GaAlAsSb (R3m, #160), +2.4% biaxial strain in the (0001) plane, other dimensions held by PET-OMAD-S (machine-learned potential) (remark: without LO-TO splitting) => highest Γ-point phonon frequency 337 cm-1
Ga6P3As2Sb (P3m1) by PET-OMAD-S (machine-learned potential) => lowest optical-branch frequency at the BZ center (negative for an imaginary mode) 33.58 cm-1
PtGe (Pm-3m, #221) by PBE => volume per atom 16.2 Å³ per atom; vs experimental value: PtGe (Pnma): volume = 16.14 Å³/atom (diffraction)
NbW3S5Se3 (Pm) by PBE+D3(BJ) => formation energy per atom -0.85 eV atom⁻¹
WSiC2 (R3m, #160) by PET-OMAD-S (machine-learned potential) (remark: without LO-TO splitting) => highest Γ-point phonon frequency 770 cm-1
MnFe2Co (P2/m, #10), +1% biaxial strain in the (001) plane by PBE => unit-cell parameter a 2.484 Å, b-axis lattice constant 4.041 Å, cell parameter along the c axis 4.662 Å, ρ 8.125 g cm⁻³, average nearest-neighbor distance 2.434 Å, shortest center-to-vertex distance in the Fe coordination polyhedron 2.425 Å
Na6AsBi (P-6m2) by SevenNet-0 (machine-learned potential) (remark: without LO-TO splitting) => highest Γ-point phonon frequency 175 cm-1
NbWSi4 (Cmmm, #65) by PBE (remark: doubtful: it includes the strain energy of another functional's geometry) => formation energy per atom -0.40 eV atom⁻¹